crystal & space group & expt. & method & result \\
\hline
monoclinic intermetallic NbAuGa & No. 11 & - & r²SCAN & elastic stiffness C11 199 GPa; elastic stiffness C12 130 GPa; elastic stiffness C13 100 GPa; elastic stiffness C22 233 GPa; elastic stiffness C23 128 GPa; elastic stiffness C33 207 GPa \\
orthorhombic intermetallic YMg$_{2}$Ag & No. 63 & - & r²SCAN & calculated band-gap energy 0.0 eV \\
monoclinic chromium titanium vanadium telluride CrTiVTe$_{4}$ & No. 8 & - & r²SCAN & mean Bader charge on chromium atoms 0.99 e; mean Bader charge on titanium atoms 1.42 e; mean Bader charge on vanadium atoms 1.09 e; mean Bader charge on tellurium atoms -0.88 e \\
Mg4NiAg & P4/mmm & - & r²SCAN & optical absorption per unit volume of a small spherical particle in water between 400 and 700 nm 12 μm²/μm³; optical absorption per unit volume of a small spherical particle in water between 700 and 1350 nm 5.4 μm²/μm³ \\
HfPt6Ag & P4/mmm & - & r²SCAN & elastic stiffness C11 308 GPa; elastic stiffness C12 192 GPa; elastic stiffness C13 190 GPa; elastic stiffness C33 309 GPa; elastic stiffness C44 94.8 GPa; elastic stiffness C66 99.9 GPa \\
AgBiOS & Pcca & AgBiOS (tetragonal ZrSiCuAs type, P4/nmm): band gap = 1.5 eV (powder, diffuse reflectance UV-Vis) & HSE & calculated band-gap energy 2.0 eV \\
Ba3Cu2Ag4 & C2/m & - & r²SCAN & E$_{form}$ -0.2 eV per atom \\
triclinic C$_{2}$H$_{12}$Cl$_{2}$N$_{8}$O$_{10}$Sr & No. 2 & - & r²SCAN+rVV10 & average Bader volume of Sr 16.8 Å3; average Bader volume of C 3.9 Å3; average Bader volume of O 16.0 Å3; average Bader volume of N 13.2 Å3; average Bader volume of H 3.3 Å3; average Bader volume of Cl 5.3 Å3 \\